ReO3-type scandium fluoride
functional: DFT-PBE
volume: 16.9 Å^3/atom
measured: volume = 16.15 Å³/atom (300 K, diffraction)

Al3GaIn2N6 [No. 8], biaxial ε_∥ = +1.5%, (001) plane
functional: PET-MAD-S 1.6 (machine-learned potential)
volume: 12.3 Å^3/atom

CdMnTe2 [No. 160], FM ordering
functional: DFT-PBE
volume: 33.8 Å^3/atom

ZnO [F-43m], -1.5% biaxial strain in the (111) plane
functional: LDA+U
volume: 10.5 Å^3/atom
measured: unstrained ZnO (P63mc): volume = 11.90 Å³/atom (293 K, diffraction)

SrZnNF [P4/nmm]
functional: TPSS
volume: 14.4 Å^3/atom

Mn [Im-3m], at 6 GPa
functional: PET-OMat-S (machine-learned potential)
volume: 10.7 Å^3/atom
measured: Mn (I-43m) at ambient pressure: volume = 12.21 Å³/atom (298 K, diffraction)

HfO6Pb2Ti [No. 123], P = 20 GPa
functional: DFT-PBEsol
volume: 11.9 Å^3/atom

ordered Sn0.5Ge0.5O2 [No. 65], biaxial ε_∥ = -2%, (001) plane
functional: PBEsol+D3(BJ)
volume: 10.7 Å^3/atom

NaSbSn [No. 129]
functional: PET-OMat-S (machine-learned potential)
volume: 34.3 Å^3/atom

perovskite rubidium manganese fluoride [No. 221], biaxial ε_∥ = -3%, (001) plane
functional: DFT-PBEsol
volume: 14.5 Å^3/atom

Cd2SnMgO4 [Pmm2], -1.6% biaxial strain in the (001) plane
functional: DFT-PBE
volume: 16.3 Å^3/atom

GeSc2Se2Te2 [No. 44]
functional: DFT-PBEsol
volume: 25.9 Å^3/atom